{"formula": "Sn₄Cu₃CaO₁₂", "sg": "Im3̄, no. 204", "xc": "r2SCAN+U", "volume per atom [Å3/atom]": 11.3}
{"formula": "Ir₃Ba₂O₈", "sg": "C2/m, no. 12", "xc": "r²SCAN", "volume per atom [Å3/atom]": 15.1}
{"formula": "CrZr₇P₁₆O₅₆", "sg": "P1̄, no. 2", "xc": "PBE0", "volume per atom [Å3/atom]": 14.6}
{"formula": "BaGa2Se4", "sg": "Cccm", "xc": "r²SCAN", "volume per atom [Å3/atom]": 29.4}
{"formula": "Ga₁₆Pd₇Zr₆", "sg": "Fm3̄m, no. 225", "xc": "r²SCAN", "volume per atom [Å3/atom]": 16.7}
{"formula": "Cd₅Sr₆", "sg": "I4/mmm, no. 139", "xc": "r²SCAN", "volume per atom [Å3/atom]": 35.0}
{"formula": "YZr3N4", "sg": "Pm-3m", "xc": "r2SCAN+rVV10", "volume per atom [Å3/atom]": 12.5}
{"formula": "Tb₃Pr₂Si₄", "sg": "Pnma, no. 62", "xc": "r²SCAN", "volume per atom [Å3/atom]": 24.6}
{"formula": "BaAg2SnS4", "sg": "I222", "lab value": "volume = 24.78 Å³/atom (diffraction)", "xc": "HSE", "volume per atom [Å3/atom]": 25.6}
{"formula": "LaGaTe2", "sg": "R-3m", "xc": "r²SCAN", "volume per atom [Å3/atom]": 34.8}
{"formula": "Ga₅Ni₃Ca₂", "sg": "Ibam, no. 72", "xc": "r²SCAN", "volume per atom [Å3/atom]": 16.7}
{"formula": "Fe₆YSm", "sg": "R3m, no. 160", "xc": "r²SCAN", "volume per atom [Å3/atom]": 15.9}
{"formula": "SiTeS", "sg": "C2/m", "xc": "r2SCAN+rVV10", "volume per atom [Å3/atom]": 29.9}
{"formula": "Al₃InTe₄", "sg": "P6₃mc, no. 186", "xc": "r²SCAN", "volume per atom [Å3/atom]": 33.8}
{"formula": "W₈ZrAl₁₅O₄₈", "sg": "P1, no. 1", "xc": "HSE", "volume per atom [Å3/atom]": 9.4}
{"formula": "Bi₈Y₇Ca₈SbSe₃₂", "sg": "C2/m, no. 12", "xc": "HSEsol", "volume per atom [Å3/atom]": 27.9}
{"formula": "NiCo₁₄", "sg": "P4₂/mnm, no. 136", "xc": "r²SCAN", "volume per atom [Å3/atom]": 10.9}
{"formula": "Pt₂Ca₆N", "sg": "P2₁/c, no. 14", "xc": "r²SCAN", "volume per atom [Å3/atom]": 25.7}
{"formula": "ScBC", "sg": "Cmcm, no. 63", "xc": "r2SCAN+rVV10", "volume per atom [Å3/atom]": 10.7}
{"formula": "CdSHBr", "sg": "P6₃mc, no. 186", "xc": "r2SCAN+rVV10", "volume per atom [Å3/atom]": 21.6}
{"formula": "orpiment (As2S3)", "sg": "P21/c", "lab value": "volume = 23.38 Å³/atom (diffraction)", "xc": "r2SCAN+rVV10", "volume per atom [Å3/atom]": 23.6}
{"formula": "Ti5Ge4", "sg": "Pnma", "xc": "r²SCAN", "volume per atom [Å3/atom]": 16.0}
{"formula": "antiperovskite PbCa₃O", "sg": "Pm3̄m, no. 221", "lab value": "volume = 22.77 Å³/atom (diffraction)", "xc": "r²SCAN", "volume per atom [Å3/atom]": 22.6}
{"formula": "cubic perovskite VBaO₃", "xc": "r²SCAN", "volume per atom [Å3/atom]": 12.2}